Calculated properties

| Crystal | Symmetry | Case | Functional | Remark | Result | experiment |
|---|---|---|---|---|---|---|
| β-Ga2Se3 | - | Ni(Ga) (site 2 of 2), sublattice concentration 1/12 | HSE06 | - | substitutional energy 1.5 eV | - |
| La3Y2 | R-3m | (0001) surface, 14.6 Å film | PBEsol | - | surface energy 0.8 J m⁻² | - |
| Fe3Pd2 | P4/mmm | - | PBEsol | - | elastic stiffness coefficient c13 165.5 GPa; elastic stiffness coefficient c33 269.0 GPa; elastic stiffness coefficient c44 106.0 GPa; max. atomic spin moment m_s 2.951 μ_B; Poisson's ratio (Voigt–Reuss–Hill average) 0.319 | - |
| Pt2Si | P31m, #157 | Li(Si) (9-fold site), sublattice concentration 1/9 | PBEsol | - | unit-cell parameter a 6.437 Å; c 3.577 Å; average distance from the dopant site to its 9 nearest neighbors 2.507 Å; ΔV/V (per-atom volumes) -0.736 % | - |
| CuTaO3 | C2/m | - | HSE06 | - | computed widest gap in the density of states around E_F 2.977 eV; computed E_gap (HOMO-LUMO) 2.977 eV | CuTaO3 (R-3c): band gap = 2.23 eV (powder, diffuse reflectance) |
| Bi5Ca2In | I4/mmm, #139 | - | r2SCAN+D3(BJ) | - | DOS within ~0.4 eV of E_F 0.457 states/eV per atom | - |
| CaInLa2O | P4/mmm, #123 | v(O)⁰, relative to the pure elements, supercell of 30 atoms | HSE06 | doubtful: it includes the strain energy of another functional's geometry | energy of formation 6.6 eV | - |
| Ca2RuSi2 | C2/m, #12 | - | PET-MAD-S 1.6 (machine-learned potential) | - | incompressibility 53 GPa | - |
| HfK2Li2Se4 | C2/m, #12 | v(Li)⁰, supercell of 27 atoms | PBEsol | - | computed widest gap in the density of states around E_F 0.946 eV; computed E_gap (HOMO-LUMO) 0.000 eV | - |
| NbTe8V3 | R-3m, #166 | ultrathin sheet, 2L | rVV10 | doubtful: the cells may differ in a second way, such as a distortion that only some of them made, so their differences needn't come from the stated change | work function φ 4.9 eV | - |
| MnPd3Pt4 | I4/mmm, #139 | Pt(Mn)⁰, supercell of 32 atoms | r2SCAN | doubtful | M_tot per cell 20.98 μ_B | - |
| OPb | P63mc, #186 | ultrathin sheet, 2L | HISS | - | computed band gap 3.2 eV | OPb (P4/nmm): band gap = 1.94 eV (an indirect gap, at 300 K, by optical absorption, on a single crystal) |
| B2Cr5Ge | I4/mcm, #140 | v(Cr)⁰ (3-fold site), supercell of 32 atoms | mBEEF | - | DOS within ~0.4 eV of E_F 0.837 states/eV per atom | - |
| Ta4RhSn | I422 | - | PBEsol+DMFT | - | largest persistent d-electron local moment in the paramagnet 0.053 μ_B; largest instantaneous d-electron local moment 1.256 μ_B; mass enhancement factor 1.011 | - |
| Bi2CsK2Rb3 | P3m1, #156 | Cs(K)⁰ (next to 3 Bi, 3 Cs and 3 Rb), supercell of 32 atoms | LC-ωPBE | - | computed widest gap in the density of states around E_F 4.263 eV; computed E_gap (HOMO-LUMO) 4.263 eV | - |
| Al2Ir2NiZnZr3 | Cm, #8 | Hf(Zr) (site 1 of 2), sublattice concentration 1/9 | LDA | doubtful: it includes the strain energy of another functional's geometry | substitutional energy 0.0 eV | - |